First-principles data

Q: What does HSE06@PBE give for NaN3 (P4/mmm)?
A: The theoretical E_gap is 3.8 eV.

Q: What does DD-RSH-CAM give for trigonal Ba₃SrNb₂O₉ (P-3m1, #164) (under uniaxial strain of +1% in the [11-20] direction)?
A: The theoretical E_gap is 5.7 eV.

Task: estimate the SCAN result for tetragonal AuBiOSe (P4/nmm, #129) (lattice fixed to that of AgBiOSe) (remark: doubtful: the gap is so narrow that the bands may be crossed or inverted).
Answer: theoretical E_gap 0.1 eV

Q: What does HSE12s give for CaSc2Ni3 (P4/mmm)?
A: The theoretical E_gap is 0.0 eV.

In experiments on unstrained CaMoO4 (I41/a), the band gap is 3.87 eV (powder, optical band gap).
Task: estimate the PBEsol result for scheelite-type calcium molybdate (biaxially strained by +1% in the (110) plane).
Answer: theoretical E_gap 3.4 eV

Task: estimate the LDA result for monoclinic HfTiSe₂Te₂ (P2/m, #10) (under uniaxial strain of -1% in the [010] direction).
Answer: theoretical E_gap 0.0 eV

Q: What does AM05 give for tetragonal ScZr₃ (P4/mmm, #123) (lattice fixed to that of YZr₃)?
A: The theoretical E_gap is 0.0 eV.

Task: estimate the CAM-B3LYP+SOC result for triclinic ordered Si₀.₁₂₅Ge₀.₈₇₅O₂ (P1, #1).
Answer: theoretical E_gap 8.6 eV

Q: What does HSE06 give for cubic MgScIrGe (F-43m, #216)?
A: The theoretical E_gap is 0.9 eV.

Task: estimate the PBEsol result for monoclinic Ag₂SiTe₃ (P2₁/c, #14).
Answer: theoretical E_gap 0.4 eV

Q: What does r2SCANh give for trigonal CsRbCd₂As₂ (P-3m1, #164)?
A: The theoretical E_gap is 0.6 eV.

Q: What does HISS give for T′-La2CuO4 (I4/mmm) (+3% biaxial strain in the (110) plane)?
A: The theoretical E_gap is 0.0 eV.

Task: estimate the r2SCANh result for tetragonal CdSnZn₂Te₄ (I-4, #82) (under uniaxial strain of +1.5% in the [001] direction).
Answer: theoretical E_gap 1.0 eV

Q: What does HSE06 give for orthorhombic BaAu₂GeSe₄ (I222, #23) (lattice fixed to that of BaAu₂SiSe₄)?
A: The theoretical E_gap is 1.2 eV.

Q: What does HSE06 give for tetragonal ordered Sc₀.₅Al₀.₅N (I4₁/amd, #141) (at 4 GPa)?
A: The theoretical E_gap is 2.1 eV.

Task: estimate the DD-r2SCANH result for InGa7Se6S2 (P3m1) (at 1 GPa).
Answer: theoretical E_gap 2.1 eV

Task: estimate the WC result for CaPdCuGa (R3m).
Answer: theoretical E_gap 0.0 eV

Task: estimate the LDA result for IrRh2Al3 (P4/mmm).
Answer: theoretical E_gap 0.0 eV

Q: What does HSE06 give for orthorhombic Na₂CaCl₄ (Cmmm, #65)?
A: The theoretical E_gap is 6.7 eV.

Q: What does PBEsol give for trigonal ordered Mg₀.₂₅Cd₀.₇₅Te (P3m1, #156) (uniaxial [1-100] strain of +2%, laterally clamped)?
A: The theoretical E_gap is 0.9 eV.

Q: What does HSE06 give for hexagonal TaRuCo (P6₃/mmc, #194) (at 9 GPa)?
A: The theoretical E_gap is 0.0 eV.

Q: What does MS2 give for hexagonal AlZrSiN (P6₃mc, #186)?
A: The theoretical E_gap is 0.0 eV.

Task: estimate the HISS result for CO (P213).
Answer: theoretical E_gap 8.9 eV

Task: estimate the AM05 result for rhombohedral BeCd₃S₂Se₂ (R3m, #160).
Answer: theoretical E_gap 0.0 eV